Computed values

[rev-vdW-DF2] SnWTe4 (P-6m2), -3% biaxial strain in the (0001) plane: cell length a = 3.515 angstrom, length of lattice vector c = 15.24 angstrom, volumetric mass density = 8.280 g/cm3, mean NN distance = 2.950 angstrom, minimum first-shell coordination distance d_min of W = 2.738 angstrom, longest W bond length in the first coordination shell = 2.738 angstrom
[PET-OMAD-S (machine-learned potential)] Ba3BPO7 (P63mc): volume per atom = 16 Å³/atom
[PET-MAD-S 1.6 (machine-learned potential)] TlCsAs2F12 (P-1): E_f = -2.5 eV per atom
[PET-MAD-S 1.6 (machine-learned potential)] silicon(IV) oxide (P1), biaxially strained by +2% in the (001) plane: volume per atom = 17 Å³/atom [measured: unstrained SiO2 (P1): volume = 14.74 Å³/atom (diffraction)]
[PET-OMat-S (machine-learned potential)] D022-Ga3Ti, -3% uniaxial deformation along [110], cell otherwise fixed: strain energy = 10.58 meV per atom, stress along the uniaxial loading direction (positive for tension) = -7.679 GPa
[r²SCAN] Cd3Hg2S3Se2 (R3m), -1% biaxial strain in the (0001) plane: lowest optical phonon frequency at Γ (imaginary shown as negative) = 15.60 cm-1
[revPBE] SrHfO3 (Pm-3m), on the lattice of SrTiO3: theoretical energy gap = 4.1 eV [measured: unstrained SrHfO3 (cubic perovskite, Pm-3m): band gap = 6.1 eV]
[PET-OMAD-S (machine-learned potential)] sodium thallium oxide (NaTlO) (Pnma), P = 8 GPa: volume per atom = 15 Å³/atom
[GGA-PBEsol] trigonal caesium antimony chloride (P321): orientationally averaged effective hole mass (harmonic average) = 0.912 m₀
[GGA-PBEsol] YInGa2O6 (P-3m1): electron effective mass = 0.29 m₀
[MS2] W2MoC3Si3 (I4mm): electronic DOS in a window of about ±0.2 eV centered on the Fermi energy = 0.379 states/eV per atom
[Tersoff (force field)] 4H diamond (carbon), uniaxial [0001] strain of +0.8%: volume per atom = 6 Å³/atom [measured: unstrained C (Fd-3m): volume = 5.67 Å³/atom (313 K, diffraction)]
[GGA-PBEsol] SnSi3O8 (P2/m), -1.5% uniaxial strain along [001]: longest Sn bond length in the first coordination shell = 2.066 angstrom, mean lateral strain ε_lat = 0.510 %
[AM05] ordered W0.5Mo0.5N (P63/mmc): E_f = -0.7 eV per atom
[Stillinger-Weber (force field)] cadmium zinc telluride (Cd2ZnTe3) (P3m1): volume per atom = 32 Å³/atom
[GW (G0W0@PBEsol)] scandium gallium aluminum nitride (Sc2GaAlN4) (P3m1): theoretical direct band gap = 3.942 eV
[GGA-PBEsol] NbYN2S (P-6m2), uniaxial [0001] strain of +1%: strain energy = 0.748 meV per atom, stress along the uniaxial loading direction (positive for tension) = 1.763 GPa
[MACE-MPA-0+D3(BJ) (machine-learned potential)] ordered Sn0.125Si0.875C (Cm): volume per atom = 11 Å³/atom
[GGA-PBEsol] fluorite-type tin(IV) oxide (remark: doubtful: the gap is so narrow that the bands may be crossed or inverted): theoretical energy gap = 0.1 eV [measured: SnO2 (rutile, P42/mnm): band gap = 3.59 eV (direct forbidden)]
[GGA-PBEsol] barium strontium lead oxide (Ba2SrPbO) (P4/mmm), biaxially strained by +2.4% in the (001) plane: volume per atom = 32 Å³/atom
[GGA-PBE] divanadium nitride (I41/amd): theoretical energy gap = 0.0 eV
[revTPSS] Hg3PO4I (P213): theoretical direct band gap = 1.927 eV
[WC] VFe2Al (Fm-3m), -4.5% uniaxial strain along [001] (remark: doubtful): electronic DOS in a window of about ±0.2 eV centered on the Fermi energy = 0.113 states/eV per atom
[GGA-PBE] cobalt nickel silicide (Co2NiSi6) (P-3m1), (0001) in-plane biaxial strain of -3.6%, no out-of-plane cell relaxation: electronic DOS in a window of about ±0.2 eV centered on the Fermi energy = 0.235 states/eV per atom, strain energy = 46.38 meV per atom, average of the two in-plane principal stresses (tension taken as positive) = -17.52 GPa
[PBE+U] Ba5MoV4O15 (Cmmm): cell length a = 5.732 angstrom, length of lattice vector b = 28.60 angstrom, length of lattice vector c = 4.006 angstrom
[PBE+D3(BJ)] Al3As2Sb (I-4m2), uniaxial [001] strain of -0.75%: theoretical direct band gap = 1.254 eV
[MEAM (force field)] hcp calcium metal (remark: doubtful): ΔE relative to I4/mmm = -21.18 meV per atom
[PW91] Mg3Cd2S4Te (R3m): volume per atom = 26 Å³/atom
[rVV10] MoWSe2Te2 (P-6m2) (remark: doubtful): orientationally averaged effective hole mass (harmonic average) = 1.000 m₀
[GGA-PBE] hafnium niobium nitride (HfNb5N6) (Cmmm): E_f = -1.1 eV per atom
[GGA-PBE] Ru7Ni3 (Amm2), +1.6% biaxial strain in the (100) plane: volume per atom = 13 Å³/atom
[LDA] cesium bismuth fluoride (CsBiF4) (R-3m), sheared by +0.75% between the [0001] and [1-100] axes: strain energy = 0.072 meV per atom, shear stress τ = 0.163 GPa